Ca2CN2F2 [P-3m1]; DFT-r2SCAN (remark: doubtful); hole effective mass (harmonic mean over directions) 4.175 m_e
BaIrRhO6 [P312]; MACE-MPA-0 (machine-learned potential); cell volume per atom 16 Å3/atom
orthorhombic TiMoSi$_4$ [F222]; DFT-PBEsol; DOS within ~0.2 eV of E$_F$ 0.360 states/eV per atom; Drude ħω_p (rms average over x, y and z) 3.341 eV; bulk resistivity × MFP, directional mean 19.50 10⁻¹⁶ Ω m²
tetragonal ScCo$_2$BSi [I4mm]; SevenNet-l3i5 (machine-learned potential); lowest zone-center optical phonon frequency (negative if imaginary) 177.9 1/cm
monoclinic La$_2$AgAuIn$_2$Ga$_4$ [C2], -1.6% (001) biaxial strain; DFT-HSE06; DOS within ~0.2 eV of E$_F$ 0.234 states/eV per atom; strain energy E$_s$ 5.667 meV per atom; average in-plane normal stress (+ tensile, − compressive) -2.674 GPa
orthorhombic LiCuIn$_2$Te$_2$Se$_2$ [Fmm2]; PBEsol+U (remark: doubtful: it includes the strain energy of another functional's geometry); LiCuIn$_2$Te$_4$–LiCuIn$_2$Se$_4$ mixing energy (I$\bar{4}$2m endmembers as reference) 13.7 meV per atom
monoclinic B$_4$N$_2$AsP [Pm], pressure: 3 GPa; SevenNet-0 (machine-learned potential) (remark: doubtful: it relaxed to a cell whose proportions differ from the given one's by over 8%); lowest zone-center optical phonon frequency (negative if imaginary) 196.0 1/cm
wolframite-type InVO$_4$, +1.5% (001) biaxial strain; DFT-r2SCAN; lowest zone-center optical phonon frequency (negative if imaginary) 91.51 1/cm; one-third of the trace of the high-frequency dielectric tensor 6.100; static refractive index n(0) averaged over directions 2.470
CaAuCu4 [F-43m]; DFT-r2SCAN; room-temperature resistivity 12 μΩ cm
hexagonal Ga$_2$TeS [P6$_3$mc], +1.6% (0001) biaxial strain; r2SCAN+D4; strain energy E$_s$ 4.160 meV per atom; average in-plane normal stress (+ tensile, − compressive) 1.683 GPa
LaLuO3 [Pnma], +1% uniaxial strain along [100]; DFT-HSE06; calculated lowest direct bandgap 6.356 eV; vs expt.: LaLuO3 (Pnma): optical gap 5.6 eV (at an unstated temperature, on a single crystal)
orthorhombic AgAl$_3$ [Pmmm]; DFT-HSE06 (remark: doubtful); average electron speed at the Fermi level 11.96 10⁵ m/s
Au2As [Immm]; DFT (LDA); DOS within ~0.2 eV of E$_F$ 0.325 states/eV per atom; average electron speed at the Fermi level 8.373 10⁵ m/s
tetragonal InY$_2$AlN$_4$ [I$\bar{4}$]; DFT-PBEsol; static dielectric constant 12
tetragonal Y$_2$SbTe [P4/mmm]; DFT-PBEsol (remark: without LO-TO splitting); highest-frequency Γ mode without LO–TO splitting 181 1/cm
orthorhombic SrYAuS$_3$ [Cmcm]; DFT-HSE06; calculated lowest direct bandgap 2.518 eV
Cs2Pb2Br3Cl3 [Cm]; SOGGA; cell volume per atom 35 Å3/atom
cubic YPt [Pm$\bar{3}$m]; DFT-PBEsol; electronic mean free path ℓ at 300 K 8.386 nm
monoclinic GaAl$_3$P$_3$As [Pm]; PET-OMAD-S (machine-learned potential); bulk modulus B 77 GPa
rhombohedral LiZnSH [R$\bar{3}$m]; PET-MAD-S 1.6 (machine-learned potential); heat of formation -0.8 eV/atom
tetragonal Cd$_2$SeTe [I$\bar{4}$2d], pressure: 2 GPa; DFT-PBEsol; cell volume per atom 30 Å3/atom
SbNS2Cl6 [Immm], at 1 GPa; HSE06+D3; cell length a 6.987 Å; unit-cell parameter b 7.854 Å; unit-cell parameter c 9.168 Å; theoretical density 2.724 g/cc; average nearest-neighbor distance 2.102 Å; shortest S nearest-neighbour distance 1.474 Å; vs expt.: SbNS2Cl6 (Immm): a = 7.07, b = 7.976, c = 9.299 Å (diffraction, on the paper's own axes)
Mn2Fe2PdCo [P2/m]; DFT-PBEsol (remark: doubtful); lowest zone-center optical phonon frequency (negative if imaginary) 109.4 1/cm
triclinic PN$_2$F$_5$ [P1], pressure: 1.5 GPa; vdW-DF2; cell volume per atom 14 Å3/atom